First-principles data

According to r²SCAN, at 300 K with vibrations, α-Al2O3 in R-3c has a volume at 300 K with vibrations by r2SCAN of 8.59 Å³ per atom. In experiments on Al2O3 (R-3c), the volume is 8.47 Å³/atom (diffraction).
At the r²SCANh level, LiCuBeS2 in P3m1 shows a calculated least direct gap of 2.89 eV, a density of 3.27 g/cm³ and an energy above competing phases of 122 meV/atom.
At the DFT (r2SCAN) level, NiGa2Se4 in P1 (remark: the magnetic order is undecided) shows a largest atomic moment of 1.37 μB, a magnetisation of 0.00 T and a lead of parallel spins over the best other order of -1 meV per magnetic atom.
At the r²SCAN+rVV10 level, Th2MgC2Cl2 in R-3m shows a density of 6.48 g/cm³, an energy above competing phases of 176 meV/atom and a cohesive energy of 5.75 eV/atom.
At the DFT (r2SCAN) level, V6PtSi in Pm-3 shows a shear modulus of 108 GPa and a Young's modulus of 279 GPa.
At the r²SCAN+U level, Ni3UO6 in I4/mmm shows a density of 7.54 g/cm³ and an energy above competing phases of 110 meV/atom.
At the DFT (r2SCAN) level, Nb2Co4AlSi in P4/mmm shows a formation energy of -0.4 eV/atom.
At the r²SCAN+U level, Ni3(BO3)2 kotoite shows a largest atomic moment of 1.71 μB, a magnetisation of 0.00 T and a lead of parallel spins over the best other order of -5 meV per magnetic atom.
According to G₀W₀@r²SCAN, BaHf(BO3)2 in R-3 (start: r²SCAN) has a least direct gap by G0W0 from r2SCAN of 7.74 eV and an excess of the least direct gap over the band gap by G0W0 from r2SCAN of 0.05 eV.
At the rev-vdW-DF2 level, TlOH in R-3m shows a formation energy of -0.8 eV/atom. When TlOH (phase not stated) is measured, the formation enthalpy is -238.9 kJ/mol (298 K).
At the hybrid DFT (HSE06) level, gamma-Ag2WO4 in Fd-3m shows a volume of 15 Å³/atom.
According to DFT-PBE, AuIrF8 in P21 has a density of 4.41 g/cm³, an energy above competing phases of 11 meV/atom, a cohesive energy of 3.28 eV/atom and a states at Fermi level of 0.72 per eV per atom.
At the r²SCAN+U level, Mn4NCl5 in P31m shows a largest atomic moment of 3.95 μB, a magnetisation of 0.00 T and a lead of parallel spins over the best other order of -113 meV per magnetic atom.
According to DFT (r2SCAN), Mn2Sn in P63/mmc has a density of 7.13 g/cm³, an energy above competing phases of 45 meV/atom, a cohesive energy of 3.25 eV/atom and a states at Fermi level of 0.51 per eV per atom.
At the r²SCAN+rVV10 level, GeB4O8 in C2/c shows a magnetic moment of 0.0 μB/atom.
According to DFT-PBE, HfTi2N3Br3 in P21/m has a formation energy of -1.5 eV/atom.
At the r²SCAN+rVV10 level, KSbF4 in P4/nmm shows a formation energy of -2.5 eV/atom.
At the DFT (r2SCAN) level, Zr8H9 in F-43m shows a volume of 13 Å³/atom.
At the DFT (r2SCAN) level, CsAgF5 in P4/nmm shows a calculated band gap of 0.2 eV.
At the DFT (r2SCAN) level, Cs2AgLaF6 in Fm-3m shows a calculated band gap of 3.6 eV.
According to DFT (r2SCAN), AgInSn2S6 in C2/c has a formation energy of -0.5 eV/atom.
At the hybrid DFT (HSE06) level, glaserite-type Rb3Lu(PO4)2 shows a calculated band gap of 6.5 eV.
At the DFT (r2SCAN) level, WRh2Zn in Fm-3m shows a largest atomic moment of 0.32 μB, a magnetisation of 0.21 T, a size of the spin polarisation at Fermi level of 24 % and a lead of parallel spins over the best other order of 1.1 meV per magnetic atom.
At the vdW-DF3-opt2 level, SnSb2Te4 in R-3m shows a magnetic moment of 0.0 μB/atom.